Simulation summary

Lu5Os3Ir8B2 (space group Amm2), no spin | r²SCAN | cell volume per atom: 16.0 Å³/atom
rhombohedral BaAcPaTiO6 (space group R3) | r²SCAN | crystal density: 8.09 g cm⁻³ | E_coh: 6.80 eV per atom
hexagonal ScPtSn (space group P-62m) | r²SCAN | cell volume per atom: 19.6 Å³/atom [observed: ScPtSn (P-62c): volume = 19.13 Å³/atom (diffraction)]
Cd3Si13P12Cl10 (space group P31m) | r²SCAN+rVV10 | crystal density: 2.64 g cm⁻³ | energy above the convex hull of competing phases: 30 meV per atom | E_coh: 3.83 eV per atom
tetragonal Ag4GeS4 (space group I-4) | PBE | computed minimum direct band gap: 1.19 eV
hexagonal Sc3V2Pt3 (space group P63/mcm) | r²SCAN | cell volume per atom: 17.6 Å³/atom
tetragonal YPt2Ge2 (space group P4/nmm) | r²SCAN | cell volume per atom: 18.4 Å³/atom
SiOCl2 (space group P-1) | r²SCAN+D4 | crystal density: 2.08 g cm⁻³ | energy above the convex hull of competing phases: 15 meV per atom
monoclinic RbLuI4 (space group P2/c) | HSEsol | computed minimum direct band gap: 4.42 eV | crystal density: 4.47 g cm⁻³ | energy above the convex hull of competing phases: 44 meV per atom
orthorhombic CeZrAs4 (space group Pmc21) | r²SCAN | crystal density: 6.98 g cm⁻³ | energy above the convex hull of competing phases: 58 meV per atom | E_coh: 4.53 eV per atom | DOS at the Fermi level: 0.23 per eV per atom
Pa4OsTe3 (space group Im-3m) | r²SCAN | maximum local magnetic moment: 1.46 μ_B | saturation magnetization: 0.49 T | magnitude of the spin polarisation of the Fermi-level density of states: 70 % | ferromagnetic stabilization energy relative to the lowest competing magnetic order: 59 meV per magnetic atom
tetragonal CuFeCl4 (space group P-42c) | r²SCAN+U+rVV10 | formation energy: -0.90 eV per atom
Li2B4O7 (space group C2) | PBE | magnetization M: 0.00 μB per atom
ThNi2Si (space group Pmma) | r²SCAN | computed band gap: 0.00 eV
cubic Cs2Pt(CN)6 (space group Fm-3m) | r²SCAN+rVV10 | formation energy: 0.10 eV per atom
orthorhombic RbPt4Pb (space group Cmmm) | LDA | crystal density: 14.46 g cm⁻³ | DOS at the Fermi level: 0.48 per eV per atom
orthorhombic MnNi4Al (space group Cmcm) | PBE | formation energy: -0.31 eV per atom
tetragonal SrCaMn2O6 (space group I-42m) | r²SCAN+U | cell volume per atom: 10.7 Å³/atom
triclinic BiCoF6 (space group P-1) | HSE06 | computed minimum direct band gap: 3.39 eV | crystal density: 4.71 g cm⁻³
monoclinic K2ZrO3 (space group C2/m) | r²SCAN+rVV10 | computed band gap: 4.60 eV
monoclinic Tl2WO4 (space group C2) | r²SCAN+rVV10 | formation energy: -1.76 eV per atom [observed: Tl2WO4 (phase not stated): formation enthalpy = -1159 kJ/mol, or -1.716 eV/atom (298 K)]
FeO (space group I41/a) | a test of r²SCAN+U's magnetic order (no splitting calculated) | mean AM spin splitting at the HSE06 level: 0.000 eV
monoclinic Li4Ni3CoO8 (space group C2/m) | r²SCAN | maximum local magnetic moment: 1.15 μ_B | saturation magnetization: 0.27 T | magnitude of the spin polarisation of the Fermi-level density of states: 100 % | ferromagnetic stabilization energy relative to the lowest competing magnetic order: 4 meV per magnetic atom
rhombohedral KCaCrF6 (space group R3) | r²SCAN+U (remark: the magnetic order is undecided) | magnetization M: 0.00 μB per atom